compound & symmetry & functional & mean atomic volume [Å^3/atom] & experiment \\
\hline
Cl6IrRb & R-3, rhombohedral & r2SCAN+rVV10 & 24.9 & - \\
zinc germanium dinitride (ZnGeN2) & Pmc21, orthorhombic & r2SCAN & 11.3 & ZnGeN2 (Pna21): volume = 11.40 Å³/atom (diffraction) \\
KMoN6 & R-3m, rhombohedral & r2SCAN+rVV10 & 15.3 & - \\
Cu2F9Rb6 & Cm, monoclinic & PBE & 22.1 & - \\
Cu3S2 & Im-3, cubic & r2SCAN & 15.5 & - \\
magnesium selenide (MgSe) & P42/mnm, tetragonal & r2SCAN+rVV10 & 27.0 & - \\
BiBrCl2 & Pnma, orthorhombic & r2SCAN+D4 & 28.7 & - \\
GaInLi2S4 & I-4, tetragonal & HSEsol & 20.9 & - \\